{"compound": "zinc-blende GaSb", "space_group": "F-43m", "method": "AM05", "remark": "without LO-TO splitting", "maximum zone-center phonon frequency (no LO-TO splitting) [cm^-1]": 218, "observed": "highest zone-centre phonon = 225.6 cm⁻¹ (zinc blende, Raman scattering)"}
{"compound": "YVO4", "space_group": "I41/amd", "method": "RPBE", "remark": "without LO-TO splitting", "maximum zone-center phonon frequency (no LO-TO splitting) [cm^-1]": 857, "observed": "highest zone-centre phonon = 891.1 cm⁻¹ (Raman)"}
{"compound": "spinel CdCr2O4", "method": "PBE+U", "remark": "without LO-TO splitting", "maximum zone-center phonon frequency (no LO-TO splitting) [cm^-1]": 646, "observed": "highest zone-centre phonon = 647 cm⁻¹ (cubic spinel, single crystal, 290 K, Raman scattering)"}
{"compound": "KLuW2O8", "space_group": "C2/c", "method": "vdW-DF3-opt2", "remark": "without LO-TO splitting", "maximum zone-center phonon frequency (no LO-TO splitting) [cm^-1]": 915}
{"compound": "alpha-Cr2O3", "method": "B3LYP", "remark": "without LO-TO splitting", "maximum zone-center phonon frequency (no LO-TO splitting) [cm^-1]": 679}
{"compound": "rocksalt LaS", "method": "r2SCAN+rVV10, harmonic", "remark": "without LO-TO splitting", "maximum zone-center phonon frequency (no LO-TO splitting) [cm^-1]": 264}
{"compound": "sulvanite (Cu3VS4)", "method": "LAK", "remark": "without LO-TO splitting", "maximum zone-center phonon frequency (no LO-TO splitting) [cm^-1]": 448}
{"compound": "cesium hafnium fluoride (Cs2HfF6)", "space_group": "P-3m1", "method": "PBE+D3", "remark": "without LO-TO splitting", "maximum zone-center phonon frequency (no LO-TO splitting) [cm^-1]": 560}